First-principles data

WMoRuNi (space group Pmm2) (+0.8% uniaxial strain along [010]) was studied in PET-OMat-S (machine-learned potential), where its atomic volume equals 14.2 Å3/atom.

Ca2TeF2 (space group P-3m1) (-1.5% biaxial strain in the (11-20) plane) was studied in MACE-MPA-0 (machine-learned potential), where its atomic volume equals 20.9 Å3/atom.

Within OFR2, orthorhombic Co1 Ni5 Si3 (space group Amm2) is found to have a theoretical energy gap of 0.00 eV.

FePd3Ni2 (space group Cmmm) was studied in PBEsol, where its bulk modulus B_0 equals 206 GPa.

Within PBEsol, rhombohedral In1 La4 Li2 Rh1 (space group R-3m) is found to have a ΔE_f of -0.29 eV/atom.

beta-MoSi2 (space group P6_222) (-3% uniaxial strain along [0001]) was studied in HSE06, where its theoretical direct band gap equals 0.997 eV, its E_strain equals 15.91 meV/atom and its axial stress under uniaxial loading (tensile positive) equals -13.25 GPa.

Within MS-B86bl, hexagonal Pd2 Sb1 Zr1 (space group P6_3/mmc) is found to have a ΔE_f of -0.80 eV/atom.

CdSnBi2 (space group Pmmn) was studied in revTPSS (remark: doubtful: it includes the strain energy of another functional's geometry), where its ΔE_f equals 0.03 eV/atom.

tetragonal Cu2 Mg1 Te4 Ti1 (space group I-42m) was studied in r²SCAN (remark: doubtful), where its electron effective mass equals 0.64 m₀.

Within optB86b-vdW, orthorhombic Cu1 Pd2 W1 (space group Fmmm) is found to have an average DOS within approximately ±0.4 eV of the Fermi level of 0.772 states/eV per atom.

tetragonal Cu1 Ga2 P1 Se2 (space group I-4m2) (on the lattice of CuGa2AsSe2) was studied in PBEsol, where its reflectance at 589 nm equals 31.25 %, its refractive index at a wavelength of 589 nm equals 3.342, its extinction coefficient at 589 nm equals 0.768, its refractive index at a wavelength of 193 nm equals 1.715 and its extinction coefficient at 193 nm equals 2.663.

Na2Li2TiS2O2 (space group C2/m) (at 4 GPa) was studied in r²SCAN, where its photon energy at which the absorption coefficient reaches 10 μm⁻¹ equals 2.034 eV, its reflectance at 589 nm equals 25.24 %, its refractive index at a wavelength of 589 nm equals 2.878, its extinction coefficient at 589 nm equals 0.600, its refractive index at a wavelength of 193 nm equals 1.771 and its extinction coefficient at 193 nm equals 1.078.

tetragonal Cu9 Fe1 Ti2 (space group P4/mmm) was studied in PBEsol, where its crystallographic density D_x equals 8.107 g/cc, its ⟨d_NN⟩ equals 2.565 Å, its a-axis lattice constant equals 3.688 Å, its lattice parameter c equals 10.90 Å and its ⟨d⟩ from the Cu site to its 12 NNs equals 2.595 Å.

cubic Ga1 Li1 Pt1 Ti1 (space group P-43m) was studied in TPSS, where its average DOS within approximately ±0.4 eV of the Fermi level equals 0.429 states/eV per atom and its E − E(F-43m ordering) equals 223.9 meV/atom.

Within HSE06, orthorhombic Fe1 Hf2 Ir3 (space group Cmmm) is found to have an average DOS within approximately ±0.2 eV of the Fermi level of 0.315 states/eV per atom, a spin polarisation of the electronic states near the Fermi level of -30.92 % and a largest atomic spin magnetic moment of 3.176 μB.

Within rev-vdW-DF2, rhombohedral CNH6F (space group R3m) is found to have an electron effective mass of 0.95 m₀.

Within r²SCAN+rVV10, trigonal Se1 Te7 Ti4 (space group P3m1) is found to have an atomic volume of 27.4 Å3/atom.

Within r²SCAN+rVV10, Mg2ZnO3 (space group P21/m) is found to have a crystallographic density D_x of 4.070 g/cc, a ⟨d_NN⟩ of 1.996 Å, an a-axis lattice constant of 6.006 Å, a b-axis length of 4.230 Å, a lattice parameter c of 6.008 Å and a conventional unit cell angle β of 120.0 °.

tetragonal Co3 Mn1 Ni12 (space group P4/mmm) was studied in HSE06, where its average DOS within approximately ±0.4 eV of the Fermi level equals 0.289 states/eV per atom, its spin polarisation of the electronic states near the Fermi level equals -31.36 % and its largest atomic spin magnetic moment equals 3.876 μB.

tetragonal Li1 Lu1 Sn2 (space group P4/nmm) was studied in WC, where its atomic volume equals 22.4 Å3/atom.

Experimentally, UCu2Si2 (I4/mmm) has a net moment of 0.35 μB/atom (at 2 K, by magnetisation measurements, on a single crystal). Within optB88-vdW, UCu2Si2 (space group P4/nmm) is found to have a magnetic moment of 0.44 μB per atom.

tetragonal Re1 Ta4 (space group I4/m) (at 5 GPa) was studied in r²SCAN, where its average DOS within approximately ±0.2 eV of the Fermi level equals 0.750 states/eV per atom.

When unstrained Nb1 Se2 (P-6m2) is measured, the band gap is 0 eV (a metal, no gap). Within GFN1-xTB (tight binding), hexagonal Nb1 Se2 (space group P6_3/mmc) (-2% biaxial strain in the (0001) plane) is found to have a theoretical energy gap of 0.00 eV.

monoclinic Fe2 Ge1 Mn1 Si1 (space group P2/m) was studied in PET-OMat-S (machine-learned potential), where its ΔE_f equals -0.19 eV/atom.

rhombohedral C5 Hf4 Si1 (space group R3m) was studied in r²SCAN+rVV10, where its crystallographic density D_x equals 9.153 g/cc, its ⟨d_NN⟩ equals 2.023 Å, its a-axis lattice constant equals 3.379 Å, its lattice parameter c equals 44.15 Å and its avg. 1NN shell distance (Hf site) equals 2.161 Å.

TiCuAl2 (space group P4/mmm) was studied in mBEEF, where its average DOS within approximately ±0.2 eV of the Fermi level equals 0.477 states/eV per atom and its Fermi velocity averaged over the Fermi surface equals 4.527 10⁵ m/s.

tetragonal Si1 Ta3 (space group I-4) was studied in vdW-DF2, where its atomic volume equals 17.9 Å3/atom.

trigonal Nb1 Ta1 Zr1 (space group P3m1) was studied in MACE-MPA-0 (machine-learned potential), where its elastic constant C44 equals 27.34 GPa, its Hill-averaged Poisson ratio equals 0.419, its isotropic aggregate V_P equals 3.846 km/s, its S-wave velocity of the polycrystalline material equals 1.438 km/s and its Debye characteristic temperature from elastic data equals 179.8 K.

Within PBEsol, trigonal Hf1 Mn1 O9 Pb3 Ti1 (space group P3m1) is found to have a magnetic moment of 0.20 μB per atom.

Within PBEsol, Mg2CuGaSe4 (space group I-4) (at 6 GPa) is found to have a photon energy at which the absorption coefficient reaches 10 μm⁻¹ of 2.392 eV, a reflectance at 589 nm of 25.72 %, a refractive index at a wavelength of 589 nm of 3.045, an extinction coefficient at 589 nm of 0.191, a refractive index at a wavelength of 193 nm of 2.304 and an extinction coefficient at 193 nm of 2.207.

cubic Co2 Ga1 Ge1 (space group Fm-3m) (+0.75% uniaxial strain along [111]) was studied in SCAN+rVV10, where its theoretical energy gap equals 0.00 eV.

Within PBEsol+SOC, cubic Co4 Nb1 Pt1 (space group F-43m) is found to have an average DOS within approximately ±0.2 eV of the Fermi level of 1.702 states/eV per atom, a largest atomic spin magnetic moment of 1.168 μB and a largest single-atom μ_orb (magnitude) of 0.087 μB.